When V₂MoMn₃B₄ (space group Amm2) is calculated with r²SCAN, the volume is 9.7 Å³ per atom.
When Lu2Ni3B6 (space group Cmmm) is calculated with r²SCAN, the volume is 10.1 Å³ per atom. In the lab, it shows a volume of 10.29 Å³/atom (diffraction).
When Zr₂Ti (space group Pnma) is calculated with r²SCAN, the volume is 21.5 Å³ per atom.
When Mg16PtZn12 (space group Cm) is calculated with r²SCAN, the volume is 17.8 Å³ per atom.
When LaScMnGe₂ (space group I4̄m2) is calculated with r²SCAN, the volume is 21.8 Å³ per atom.
We ran r²SCAN on Ca₃Hf₃MoN₈ (space group R3̄m) and found that its volume is 13.3 Å³ per atom.
We ran r²SCAN on Mg₆PtAu₁₂ (space group R3̄) and found that its volume is 17.8 Å³ per atom.
We ran r2SCAN+rVV10 on Ba₂HoPaSb₄ (space group P2/m) and found that its volume is 35.4 Å³ per atom.
We ran r²SCAN on YCoGe2 (space group Cmcm) and found that its volume is 17.5 Å³ per atom.
We ran r2SCAN+U+rVV10 on rubidium copper trichloride (space group C2/c) and found that its volume is 24.7 Å³ per atom. Experimentally, RbCuCl3 (Pbcn) has a volume of 25.63 Å³/atom (diffraction).
We ran r²SCAN on EuPt4B (space group P6/mmm) and found that its volume is 16.5 Å³ per atom. When it is measured, the volume is 16.94 Å³/atom (293 K, diffraction).
We ran r²SCAN on RhZn₅ (space group Cmmm) and found that its volume is 13.6 Å³ per atom.
When La₅As₄Se (space group C2/m) is calculated with r2SCAN+rVV10, the volume is 29.2 Å³ per atom.
When SrMg₂Ag₄Zn (space group R3̄m) is calculated with r²SCAN, the volume is 21.4 Å³ per atom.
We ran r2SCAN+U on Rb₂CeCoO₄ (space group I4̄) and found that its volume is 19.0 Å³ per atom.
We ran r²SCAN on NH₄Ge₃O₄(BO₄) (space group P1̄) and found that its volume is 10.7 Å³ per atom.